According to GGA-PBE, α-MoB (-0.8% isotropic strain within the (001) plane) (remark: doubtful: the average over energy may be far from the value at the Fermi level itself, and can even change the other way) has a mean density of states in a window of roughly ±0.2 eV centred on EF of 0.314 states/eV per atom.
At the GGA-PBE level, BaSrZr2O6 (Pmm2) (+0.75% isotropic strain within the (001) plane) shows an average volume per atom of 15.0 Å³/atom.
At the GGA-PBE level, wurtzite CuCl (P63mc) (+3% (0001) biaxial strain, out-of-plane dimension fixed) shows an E(ε) − E(0) of 8.348 meV atom⁻¹ and an average in-plane stress (σxx + σyy)/2 (tensile > 0) of 2.748 GPa.
At the GGA-PBE level, Hf3ReS8 (P-6m2) (at 1.5 GPa) (remark: doubtful) shows a mean density of states in a window of roughly ±0.4 eV centred on EF of 0.284 states/eV per atom.
According to GGA-PBEsol, InAlPAs (Pmm2) has an a-axis length of 4.065 Å, a lattice parameter b of 4.091 Å, a lattice parameter c of 5.770 Å, a theoretical density of 4.287 g cm⁻³ and a mean distance to the closest neighbouring atom of 2.450 Å.
According to PBE+D3(BJ), ScBi2SbTe6 (R3m) (-1.2% isotropic strain within the (0001) plane) has a theoretical bandgap of 0.39 eV.
At the GGA-PBE level, Zr2N2O (I4/mmm) shows a compression modulus of 148 GPa.
At the GGA-PBEsol level, CdAg2Sn (Fm-3m) shows a mean density of states in a window of roughly ±0.2 eV centred on EF of 0.318 states/eV per atom and a ⟨vF⟩ of 10.64 10⁵ m/s.
At the rev-vdW-DF2 level, trigonal MnBi2Se4 shows an average volume per atom of 26.3 Å³/atom.
According to GGA-PBEsol, marcasite-type RuP2 (Pnnm) (-3% biaxial strain in the (100) plane) has an average volume per atom of 13.7 Å³/atom. Experiment gives unstrained RuP2 (Pnnm) a volume of 14.42 Å³/atom (diffraction).
According to optB88-vdW, AuCuSn8 (C222) (-2% uniaxial strain along [100]) has an average volume per atom of 27.0 Å³/atom.
At the rev-vdW-DF2 level, ZrTi3O8 (C222) shows a theoretical Eg^dir of 2.189 eV.
At the r²SCAN+D3(BJ)-ATM+SOC level, InB5N6 (P3m1) shows a mean density of states in a window of roughly ±0.4 eV centred on EF of 0.132 states/eV per atom.
According to PET-MAD-S 1.6+D3(BJ) (machine-learned potential), gamma-CuBr (F-43m) (started as I-4m2) has an average volume per atom of 22.1 Å³/atom. When it is measured, the volume is 23.09 Å³/atom (diffraction).
At the DFT-LDA level, AgGaSn (I4mm) (-1% isotropic strain within the (001) plane) (remark: doubtful) shows a ⟨vF⟩ of 10.69 10⁵ m/s.
At the optB88-vdW level, Ge2Bi2Te5 (Cm) shows an average volume per atom of 34.8 Å³/atom.
According to GGA-PBE, H4MnO2BrCl (Cm) (under uniaxial strain of +1% in the [010] direction) (remark: doubtful) has a harmonic mean of the directional hole effective masses of 2.055 m_e.
At the GGA-PBE level, CdGeAs2 (Pmn21) shows a theoretical bandgap of 0.00 eV. When CdGeAs2 (chalcopyrite, I-42d) is measured, the band gap is 0.54 eV.
At the GGA-PBE level, Ge3Si3N8 (Pm) (+3% biaxial strain in the (100) plane, other dimensions held) shows a mean distance to the closest neighbouring atom of 1.810 Å, a shortest bond length from Ge to its first coordination sphere of 1.867 Å and a longest center-to-vertex distance in the Ge coordination polyhedron of 1.915 Å.
According to HSE06@PBE, a sheet of TlI has a theoretical bandgap of 3.31 eV.
According to DFT-LDA, NbSi7C8 (P3m1) has an average volume per atom of 10.6 Å³/atom.
At the PET-MAD-S 1.6 (machine-learned potential) level, SnSi9 (I-4m2) (under uniaxial strain of +1% in the [001] direction) shows a lowest Γ-point phonon frequency excluding acoustic modes (imaginary reported as negative) of 79.24 cm^-1.
According to r²SCAN, VNb2O7 (Cm) has a magnetization M of 0.10 μB/atom.
At the GGA-PBE level, Mg2TiSiO6 (R3) shows an arithmetic mean of the Voigt and Reuss shear moduli of 95.07 GPa, a Hill-averaged Young's modulus of 241.2 GPa, a second-order elastic constant C11 of 353.5 GPa, a second-order elastic constant C12 of 142.6 GPa and a second-order elastic constant C13 of 77.97 GPa.
According to PET-OMat-S (machine-learned potential), Hf3Nb3CN5 (P3m1) has a compression modulus of 262 GPa.
At the GGA-PBE level, an isolated sheet of GeSnS2Se2 (with the lattice vectors of ZrSnS2Se2) (remark: without LO-TO splitting) shows a top zone-centre optical mode of 319 cm^-1.
According to GFN1-xTB (tight binding), SnSi4Ge5 (Cm) (under uniaxial strain of +1.5% in the [001] direction) has an average volume per atom of 24.1 Å³/atom.
According to DFT-LDA, α-Ge3N4 (+2% isotropic strain within the (0001) plane) (remark: doubtful) has a harmonic mean of the directional hole effective masses of 1.324 m_e.
According to Tersoff (force field), GeSi3 (P-4m2) (-3% biaxial strain in the (001) plane) has an E(ε) − E(0) of 17.55 meV atom⁻¹ and an average in-plane stress (σxx + σyy)/2 (tensile > 0) of -4.604 GPa.
According to HSE06@PBE, an isolated sheet of WSeTe (remark: doubtful) has a valence band maximum below the vacuum level of 4.71 eV.
According to GGA-PBEsol, an isolated sheet of CuGaSeTe has a mean distance to the closest neighbouring atom of 2.417 Å, a geometric thickness (center to center of the outermost atoms) of 4.049 Å, an a-axis length of 3.962 Å and a mean distance d_avg of the 4 nearest atoms from the Cu site of 2.330 Å.
At the PET-OMAD-S (machine-learned potential) level, SrSn2Si2 (P-3m1) (under uniaxial strain of +2.25% in the [0001] direction) shows an average volume per atom of 25.9 Å³/atom.